DFT results

When Zn3O4 (Fd-3m) (+2.4% biaxial strain in the (111) plane, other dimensions held) is calculated with RPBE (remark: doubtful), the density of states within about 0.4 eV of the Fermi level is 0.898 states/eV per atom. We ran GW (G₀W₀@PBE) on hexagonal yttrium chloride (P63/m) and found that its calculated band gap is 6.16 eV. We ran r²SCAN on rock-salt GaN (Fm-3m) (+1.6% uniaxial strain along [111], other dimensions held) and found that its mean electron mass is 0.24 m_e. Measurements on unstrained GaN (P63mc) find an electron mass of 0.22 m_e (300 K, experimental literature value). When orthorhombic MoAg (Cmmm) (uniaxial strain ∥ [001]: +2%) is calculated with GGA-PBE, the lowest optical phonon at the zone centre (negative if imaginary) is 48.93 cm⁻¹. When Fe5CoSe6 (P-3m1) is calculated with GGA-PBE, the lattice constant a is 3.803 Å, the lattice constant c is 15.15 Å, the density is 7.107 g/cm³, the mean distance to the nearest neighbour is 2.488 Å, the shortest distance from Se to its first shell of neighbours is 2.499 Å and the longest distance from Se to its first shell of neighbours is 2.588 Å. We ran BLYP on NiCu (P-6m2) (remark: doubtful) and found that its net moment is 0.07 μB/atom. When tetragonal Cd4Sb2O (I4/mmm) is calculated with RPBE, the energy of formation is -0.21 eV/atom. When CaPbTi2O6 (P4/mmm) (at 8 GPa) is calculated with GW (G₀W₀@PBE), the calculated smallest direct gap is 3.205 eV.